Simulation summary

Ba2Ag2ZnO2Te2 (I4/mmm, tetragonal), on the lattice of Ba2Ag2ZnO2Se2 by M08-HX => calculated band gap 4.5 eV
HgSnBi2 (P4/mmm, tetragonal) by PET-OMat-S (machine-learned potential) => formation energy 0.1 eV/atom
SbB2NAs2 (Imm2, orthorhombic), at 2 GPa by HSE06+D3(BJ) => density of states within about 0.2 eV of the Fermi level 0.166 states/eV per atom
Bi2AsSe2 (C2/m, monoclinic), at 4 GPa by HSE06+D3(BJ) => calculated smallest direct gap 0.343 eV
CeV2 (P6/mmm, hexagonal), on the lattice of LuV2 by SevenNet-l3i5 (machine-learned potential) => shear modulus (Hill average) 18.70 GPa, Young's modulus (Hill average) 50.04 GPa, elastic constant C11 89.77 GPa, elastic constant C12 68.76 GPa, elastic constant C13 13.15 GPa, elastic constant C33 101.0 GPa
AlBiS (Pnma, orthorhombic) by r2SCAN meta-GGA => refractive index at 589 nm 2.960, extinction coefficient at 589 nm 0.921, refractive index at 193 nm 1.680, extinction coefficient at 193 nm 1.901
Hf5TaVC3 (P3m1, trigonal) by vdW-DF2 => density of states within about 0.2 eV of the Fermi level 0.643 states/eV per atom, spin polarisation near the Fermi level -6.45 %, largest spin moment on one atom 0.943 μB
C6H8N3O5Re (P-1, triclinic), at 6 GPa by rVV10 => volume 8 Å³/atom [measured: C6H8N3O5Re (P-1) at ambient pressure: volume 10.56 Å³/atom (292 K, diffraction)]
TaPt2Ni (I-4m2, tetragonal) by r2SCAN meta-GGA => density 18.01 g/cm³, mean distance to the nearest neighbour 2.709 Å, lattice constant a 3.832 Å, lattice constant c 7.912 Å, shortest distance from Pt to another atom 2.709 Å
Hf3NbZn8 (P3m1, trigonal) by PET-OMat-S (machine-learned potential) => volume 16 Å³/atom
CdTeMoO6 (P-421m, tetragonal), +2% uniaxial strain along [110] by PBE0 => calculated band gap 5.0 eV [measured: unstrained CdTeMoO6 (tetragonal, P-421m): band gap 3.59 eV]
Rb2VBr5 (I4mm), -1.6% uniaxial strain along [001] by HSE06 hybrid DFT => magnetic moment 0.2 μB/atom
Ba2IrZnO6 (Fm-3m, cubic) by SCAN+rVV10 => volume 13 Å³/atom
GdPdSn (P-62m, hexagonal), on the lattice of GdPdAl by LDA+U => magnetic moment 2.4 μB/atom
Sc3UCo6Ge2 (P3m1), +3% biaxial strain in the (0001) plane by HISS => density of states within about 0.4 eV of the Fermi level 0.432 states/eV per atom, energy relative to the unstrained cell 14.51 meV/atom, mean in-plane stress, positive in tension 6.542 GPa
Ga2Al4P3As3 (Pm, monoclinic) by DFT-LDA (remark: doubtful: it includes the strain energy of another functional's geometry) => formation energy -0.5 eV/atom
BaLuAgS3 (Cmcm, orthorhombic), -1% biaxial strain in the (001) plane by r2SCAN meta-GGA => volume 23 Å³/atom
Si4SO7 (R3, rhombohedral) by DFT (PBEsol) => volume 9 Å³/atom
B6As5Sb (Cm, monoclinic), +1% biaxial strain in the (001) plane by HSE12s => calculated band gap 1.4 eV
C4H10N2O4 (P212121, orthorhombic) by r²SCAN+D3(BJ)-ATM => calculated band gap 5.3 eV [measured: optical gap 5.1 eV (single crystal, UV-vis absorbance and diffuse reflectance edge)]
In2CoSn (F-43m) by AM05 => density of states within about 0.2 eV of the Fermi level 1.065 states/eV per atom, mean Fermi velocity 3.702 10⁵ m/s
Cr6AlSi (P4/mmm, tetragonal) by PET-OMat-S (machine-learned potential) => elastic constant C44 117.6 GPa, Poisson's ratio (Hill average) 0.212, longitudinal speed of sound in a polycrystal 6.946 km/s, transverse speed of sound in a polycrystal 4.198 km/s, elastic Debye temperature 595.9 K
EuZnGa2 (Cmcm, orthorhombic) by MACE-MPA-0 (machine-learned potential) => volume 21 Å³/atom
IrPt (I41/amd, tetragonal) by DFT (PBEsol) => bulk modulus 340 GPa [measured: Ir0.5Pt0.5 (fcc solid solution, Fm-3m): bulk modulus 321 GPa (300 K, synchrotron XRD in diamond anvil cell)]
TiRh4Zn2Ge (P4/mmm, tetragonal), P4/mmm order with 67% unlike pairs by DFT (PBEsol) => volume 13 Å³/atom
Na3SbO4 (I-43m) by DFT (PBEsol) => volume 14 Å³/atom [measured: Na3SbO4 (P2/c): volume 12.21 Å³/atom (diffraction)]
CoAg7 (I4/mmm, tetragonal) by HISS => density of states within about 0.4 eV of the Fermi level 0.239 states/eV per atom, largest spin moment on one atom 2.037 μB
beta-MnB by SevenNet-0 (machine-learned potential) => volume 8 Å³/atom [measured: volume 8.59 Å³/atom (300 K, diffraction)]
Pb2Mg6Se7S (Cm, monoclinic) by MACE-MPA-0 (machine-learned potential) => volume 23 Å³/atom
MgZrIrIn (F-43m, cubic) by mTASK => electron effective mass 1.13 m_e
TaV2Ge2 (P4/mbm, tetragonal), +1% uniaxial strain along [100] by DFT (PBEsol) => reflectance at 589 nm 53.54 %, refractive index at 589 nm 3.247, extinction coefficient at 589 nm 3.150, refractive index at 193 nm 2.149, extinction coefficient at 193 nm 2.757
Na2TiF6 (P-31m), on the lattice of Ag2TiF6 by PET-MAD-S 1.6+D3(BJ) (machine-learned potential) => bulk modulus 23 GPa